CHGNet 0.3.0 (machine-learned potential) run on L12 VPt₃, +1% biaxial strain in the (001) plane finished: volume per atom = 15.1 Å³ per atom; vs experimental value: unstrained VPt3 (Pm-3m): volume = 14.59 Å³/atom (diffraction)
HSE06 run on Fe3Ga2Si4 (space group Cmcm) finished: volume per atom = 12.1 Å³ per atom
r2SCAN+rVV10 run on ZrHfSe2Te2 (space group P2/m), +3% uniaxial strain along [100] finished: elastic strain energy = 2.214 meV/atom, tension-positive uniaxial stress = 0.788 GPa
SOGGA run on MoMn3Se4 (space group P-43m), on the lattice of MoMn3Te4 (remark: doubtful) finished: theoretical energy gap = 0.00 eV
r2SCAN+D3(BJ)-ATM run on C₂₀H₈O₂ (space group P2₁/c, #14) finished: theoretical direct band gap = 1.884 eV
r²SCAN run on H₂V₂O₅ (space group C2/m, #12), +2.4% biaxial strain in the (001) plane (remark: doubtful: the gap is so narrow that the bands may be crossed or inverted) finished: theoretical energy gap = 0.07 eV; vs experimental value: H2V2O5 (C2/m): optical gap = 1.2 eV (nanostructure, absorption onset from reflectance)
HSE06 run on ordered Sn₀.₂₅Ge₀.₅Si₀.₂₅Se₂ (space group P4̄, #81) finished: theoretical energy gap = 2.72 eV
HSE12s run on CaMg2Ir (space group Cmcm) finished: N(E) within ~0.2 eV of EF = 0.361 states/eV per atom
rev-vdW-DF2 run on Bi₂OS₂ (space group P4/nmm, #129) finished: electron effective mass m* = 0.21 mₑ
r²SCAN run on Ag2CuAsTe4 (space group I-4) finished: N(E) within ~0.2 eV of EF = 0.219 states/eV per atom
HSEsol run on SrCuMnGe₂ (space group I4̄m2, #119), +3% uniaxial strain along [001] finished: N(E) within ~0.2 eV of EF = 0.226 states/eV per atom, DOS spin polarization near EF = 24.73 %, maximum site-projected spin moment = 4.212 μB
r2SCAN+D3(BJ) run on CClSb (space group I4mm) (remark: doubtful) finished: directionally averaged hole effective mass (harmonic mean) = 1.235 mₑ
r²SCAN run on Ni₅In₂Bi (space group I4/mmm, #139) finished: E_f = 0.14 eV/atom
HSE06 run on Na₃VTe₄ (space group I4̄3m, #217) finished: K0 = 18 GPa
r²SCAN run on YRu₄Si₆ (space group I4̄2m, #121), -1.5% uniaxial strain along [110] finished: theoretical energy gap = 0.00 eV
r²SCAN run on In3GaTe4 (space group Pmmm), -2.4% uniaxial strain along [010] finished: volume per atom = 28.8 Å³ per atom